Li7TaO6 (P1, #1), temperature: 300 by Boltzmann equation in r2SCAN -> average κL (r2SCAN, 300 K) 3.21 W/(m K), lattice thermal conductivity along the least conductive direction at 300 K (BTE, r2SCAN) 2.80 W/(m K), max/min LTC anisotropy at 300 K (DFT-r2SCAN + BTE) 1.25, r2SCAN Boltzmann-equation mean phonon linewidth relative to frequency at 300 K 5.22 %, proportion of κL due to wave-like phonon tunnelling at 300 K (Boltzmann equation, r2SCAN) 24.21 %
SrNb4VO12 (P1) by r2SCAN+U -> largest atomic magnetic moment 2.16 μB, μ_0M_s 0.00 T, ferromagnetic stabilization energy relative to the lowest competing magnetic order -2 meV per magnetic atom
Ta4MoC4 (P3m1, #156) by r2SCAN, Reuss's bound at 300 K -> bulk modulus (Reuss bound) at 300 K calculated with r²SCAN 298.5 GPa
rock-salt HfN (Fm-3m) by DFT-PBEsol -> ρ(300 K) 11.0 μΩ-cm; vs measured: resistivity 33 μΩ cm (fcc)
Na4Bi2O5 (P-1, #2) by a photodiode's simulation (drift-diffusion, with HSE06's gap and AMSET on r2SCAN's bands) -> photodiode f_3dB 0.45 GHz, efficiency-bandwidth product 0.45 GHz, saturation photocurrent density 26.6 A/cm², quantum efficiency at a wavelength of 248 nm 100 %
NiZnSb (F-43m) by DFT (r2SCAN) -> hyperbolic window width ΔE 0.00 eV, C* 17, lightness L* 71, red–green coordinate a* 3, b* -17, minimum ħω_p over polarizations 6.77 eV
(312)-oriented CaIn surface (I4/mmm, #139) by r2SCAN+rVV10 -> workfunction 3.24 eV
Fe2As (P4/nmm, #129) by DFT (r2SCAN) -> K0 107 GPa; vs measured: bulk modulus 168.6 GPa (high-pressure synchrotron X-ray diffraction)